DFT results

| Compound | Symmetry | Case | Theory | Mean atomic volume [Å^3/atom] | experiment |
|---|---|---|---|---|---|
| Sc8BiSbTe6 | Fmm2 | +2% uniaxial strain along [010] | DFT (r2SCAN) | 26 | - |
| Sr3MgFe2O9 | P-3m1, No. 164 | -4.5% biaxial strain parallel to (0001) | DFT (PBEsol) | 11 | - |
| Hf4ZrS8Te2 | P3m1, No. 156 | - | r2SCAN+rVV10 | 24 | - |
| HoCo3Cu2 | P6/mmm, No. 191 | - | DFT (r2SCAN) | 14 | - |
| ZrSn2S6 | P-31m | - | vdW-DF2 | 26 | - |
| CsYCdCl6 | P312, No. 149 | - | MS1 | 36 | - |
| ZrCoGe2 | P4/nmm | - | DFT (PBEsol) | 16 | - |
| B2 TiRu | Pm-3m | - | DFT (r2SCAN) | 14 | volume 14.42 Å³/atom (diffraction) |